First-principles data

CdHg4S5 in I-4m2 (+1.5% uniaxial strain along [110]) was studied in DFT (PBE), where its volume equals 27 Å³/atom.

tetragonal CaIn2Se4 in #121 was studied in MACE-MPA-0 (machine-learned potential) (remark: without LO-TO splitting), where its highest zone-center phonon equals 199 cm-1.

Within rigid-ion Morse (force field), monoclinic SrAl6ZrO12 in #5 (-1% biaxial strain in the (100) plane) is found to have a volume of 11 Å³/atom.

tetragonal ordered Cs0.5Rb0.5Cl in #123 (+1% biaxial strain in the (001) plane) was studied in DFT (PBE), where its lattice constant a equals 4.144 Å, its lattice constant c equals 8.198 Å, its density equals 3.413 g/cm³, its mean distance to the nearest neighbour equals 3.553 Å, its shortest distance from Cl to its first shell of neighbours equals 3.531 Å and its longest distance from Cl to its first shell of neighbours equals 4.259 Å.

Within PET-OMAD-S (machine-learned potential), orthorhombic silver indium disulfide in #39 is found to have a formation energy of -0.4 eV/atom.

trigonal Nb2Mo in #164 was studied in DFT (PBEsol) (remark: doubtful), where its mean Fermi velocity equals 5.578 10⁵ m/s.

Within PBE+U, cubic Li12EuZn in #226 is found to have a formation energy of 0.0 eV/atom.

hexagonal GdEu2Rh7B2 in #194 was studied in PBE+U, where its largest spin moment on one atom equals 6.920 μB.

Within MACE-MPA-0 (machine-learned potential), HfZr in P-6m2 is found to have a formation energy of 0.0 eV/atom.

Within DFT (PBE), Zr5C2N3 in I4/mmm is found to have a volume of 12 Å³/atom.

Within DFT (r2SCAN), tetragonal IrPt3 in #123 (+2.4% shear strain between [100] and [001]) is found to have a density of states within about 0.2 eV of the Fermi level of 1.585 states/eV per atom.

monoclinic PtPd3Ge4 in #6 (-1% biaxial strain in the (001) plane) was studied in MS2, where its density of states within about 0.2 eV of the Fermi level equals 0.292 states/eV per atom.

cubic strontium disilicide in #213 was studied in DFT (PBEsol), where its formation energy equals -0.4 eV/atom. When SrSi2 (I41/amd) is measured, the formation enthalpy is -120.9 kJ/mol (298 K, Knudsen effusion mass spectrometry and weight loss).

monoclinic dilithium cuprate in #15 (-0.5% uniaxial strain along [100]) was studied in DFT (LDA), where its longest distance from Cu to its first shell of neighbours equals 1.816 Å.

hexagonal Ti4CdSnC2 in #187 (+2.4% biaxial strain in the (0001) plane, other dimensions held) was studied in DFT (LDA), where its calculated band gap equals 0.0 eV.

Within DFT (PBEsol), monoclinic Co4NiRuCu2 in #10 is found to have a density of 9.776 g/cm³, a mean distance to the nearest neighbour of 2.477 Å, a lattice constant a of 4.351 Å, a lattice constant b of 2.487 Å, a lattice constant c of 8.332 Å and a β of the conventional cell of 100.1 °.

Within PET-OMat-S (machine-learned potential), hexagonal HfV in #187 (at 5 GPa) is found to have a volume of 18 Å³/atom.

Within GFN1-xTB (tight binding), rhombohedral ordered AlP0.25As0.5Sb0.25 in #160 (+1% uniaxial strain along [0001]) is found to have an energy relative to the unstrained cell of 0.740 meV/atom and a uniaxial stress, positive in tension of 1.027 GPa.

AuGaS2 in R-3m was studied in PET-OMat-S (machine-learned potential), where its elastic constant C11 equals 80.64 GPa, its elastic constant C12 equals 36.01 GPa, its elastic constant C13 equals 44.92 GPa, its elastic constant C33 equals 275.7 GPa, its elastic constant C44 equals -3.19 GPa and its highest zone-centre vibration of the computed cell equals 415.0 cm⁻¹.

Within DFT (PBE), hexagonal PbGe3 in #186 (on the lattice of SnGe3) is found to have a mean distance to the nearest neighbour of 2.519 Å and a mean distance from the Pb site to its 4 nearest neighbours of 2.678 Å.

rhombohedral VWN2 in #166 was studied in DFT (PBE) (remark: doubtful), where its lattice constant a equals 2.857 Å, its lattice constant c equals 16.21 Å, its density equals 11.43 g/cm³, its mean distance to the nearest neighbour equals 2.109 Å, its shortest distance from N to its first shell of neighbours equals 2.086 Å and its longest distance from N to its first shell of neighbours equals 2.179 Å.

Within vdW-DF-cx, trigonal BaAlSiH in #156 is found to have a calculated band gap of 0.6 eV.

Within DFT (PBEsol), indium monoantimonide is found to have a Vickers hardness (empirical estimate) of 3.035 GPa, a longitudinal speed of sound in a polycrystal of 3.500 km/s, a transverse speed of sound in a polycrystal of 1.884 km/s and an elastic Debye temperature of 192.0 K. Experimentally, it has a microindentation hardness of 225 kgf/mm² (zinc blende, 20 g load, PMT-3 microhardness tester), a longitudinal speed of sound of 3.4 km/s, a transverse speed of sound of 1.91 km/s (293 K) and a Debye temperature of 206 K (zinc blende, average value).

A free-standing 2D crystal of molybdenum(IV) sulfide was studied in GLLB-SC, where its calculated smallest direct gap equals 2.271 eV.